Task: estimate the r2SCAN result for fcc Ag (+1% uniaxial strain along [110]).
Answer: calculated density 10.33 g/cc, mean nearest-neighbour distance 2.899 Å, min. Ag–1NN distance 2.899 Å, maximum distance from Ag to its first-shell neighbors 2.931 Å and average transverse strain -0.359 %
As measured, unstrained Ag (Fm-3m) has a density of 10.5 g/cm³ (bulk).

Q: What does r2SCAN give for RbSrCO$_3$F in No. 187?
A: The calculated density is 3.589 g/cc, the mean nearest-neighbour distance is 1.851 Å, the cell length a is 5.297 Å, the cell length c is 4.799 Å and the average nearest-neighbor distance at the 9-coordinate Rb site is 3.005 Å.
In the lab, it shows a = 5.3, c = 4.79 Å.

Q: What does PBEsol give for yttrium silicide (YSi$_2$) in No. 139?
A: The calculated density is 3.856 g/cc, the mean nearest-neighbour distance is 2.432 Å, the cell length a is 3.987 Å, the cell length c is 7.861 Å and the average distance from the Si site to its first coordination shell is 2.243 Å.
Measurements on YSi2 (α) find a density of 4.52 g/cm³ (X-ray).

Q: What does r²SCAN+rVV10 give for Hf2TiS3Se3 in R3?
A: The calculated density is 5.979 g/cc, the mean nearest-neighbour distance is 2.510 Å, the cell length a is 6.278 Å, the cell length c is 18.01 Å and the average nearest-neighbor distance at the 6-coordinate Hf site is 2.594 Å.

Task: estimate the r2SCAN result for lutetium niobium oxide (LuNbO$_4$) in No. 12.
Answer: calculated density 6.213 g/cc, mean nearest-neighbour distance 1.960 Å, cell length a 13.28 Å, unit-cell edge length b 3.954 Å, cell length c 7.047 Å and cell angle beta (conventional cell) 106.6 degrees

Task: estimate the r2SCAN result for Ta4AuIn3 in P4/mmm.
Answer: calculated density 13.96 g/cc, mean nearest-neighbour distance 2.918 Å, cell length a 2.926 Å, cell length c 17.58 Å and average nearest-neighbor distance at the 12-coordinate Ta site 2.988 Å

Q: What does r2SCAN give for the La-Au-Ga compound LaAuGa in No. 44?
A: The calculated density is 9.669 g/cc, the mean nearest-neighbour distance is 2.849 Å, the cell length a is 4.648 Å, the unit-cell edge length b is 7.538 Å, the cell length c is 7.953 Å and the average nearest-neighbor distance at the 3-coordinate Au site is 2.700 Å.

Q: What does PBEsol give for InNi4Nd in F-43m?
A: The calculated density is 9.595 g/cc, the mean nearest-neighbour distance is 2.599 Å, the cell length a is 6.992 Å and the average nearest-neighbor distance at the 16-coordinate Nd site is 2.933 Å.
In the lab, it shows a = 7.118 Å (MgCu4Sn type).

Task: estimate the r2SCAN result for Ba2CdIn2O6 in C2/m.
Answer: calculated density 6.098 g/cc, mean nearest-neighbour distance 2.121 Å, cell length a 10.59 Å, unit-cell edge length b 6.332 Å, cell length c 6.367 Å and cell angle beta (conventional cell) 114.7 degrees

Task: estimate the r2SCAN result for the Al-Pt compound Al$_2$Pt in No. 140.
Answer: calculated density 8.584 g/cc, mean nearest-neighbour distance 2.624 Å, cell length a 6.044 Å, cell length c 5.275 Å and average nearest-neighbor distance at the 10-coordinate Pt site 2.627 Å
In the lab, Al2Pt (Fm-3m) shows a density of 7.963 g/cm³ (X-ray).

Q: What does r2SCAN give for the Cu-Pd-Ag compound CuPdAg$_4$ in No. 47?
A: The calculated density is 10.46 g/cc, the mean nearest-neighbour distance is 2.779 Å, the cell length a is 2.851 Å, the unit-cell edge length b is 3.901 Å, the cell length c is 8.581 Å and the average nearest-neighbor distance at the 12-coordinate Cu site is 2.799 Å.

Q: What does r2SCAN give for Cu$_2$In$_4$SbPTe$_4$ in No. 21?
A: The calculated density is 5.708 g/cc, the mean nearest-neighbour distance is 2.605 Å, the cell length a is 6.247 Å, the unit-cell edge length b is 18.64 Å, the cell length c is 6.243 Å and the average nearest-neighbor distance at the 4-coordinate P site is 2.587 Å.

Q: What does r2SCAN give for the Ni-Cu-In compound Ni$_2$CuIn in No. 123?
A: The calculated density is 9.478 g/cc, the mean nearest-neighbour distance is 2.606 Å, the cell length a is 3.825 Å, the cell length c is 3.541 Å and the average nearest-neighbor distance at the 12-coordinate Ni site is 2.639 Å.

Task: estimate the r2SCAN result for MgZnHg4Se4Te2 in Cm (at 8 GPa).
Answer: calculated density 8.211 g/cc, mean nearest-neighbour distance 2.494 Å, min. Zn–1NN distance 2.374 Å, maximum distance from Zn to its first-shell neighbors 2.553 Å and ΔV/V$_0$ -16.82 %

Task: estimate the r2SCAN result for Hf4C3O in Cmmm.
Answer: calculated density 12.92 g/cc, mean nearest-neighbour distance 2.281 Å, cell length a 6.555 Å, unit-cell edge length b 9.218 Å, cell length c 3.259 Å and average nearest-neighbor distance at the 6-coordinate Hf site 2.310 Å

Task: estimate the r2SCAN result for silver gallium selenide (AgGaSe$_2$) in No. 115.
Answer: calculated density 5.610 g/cc, mean nearest-neighbour distance 2.488 Å, cell length a 3.954 Å, cell length c 6.354 Å and minimum nearest-neighbour distance for Ag 2.640 Å
Experiment gives AgGaSe2 (chalcopyrite, I-42d) a density of 5.84 g/cm³ (X-ray).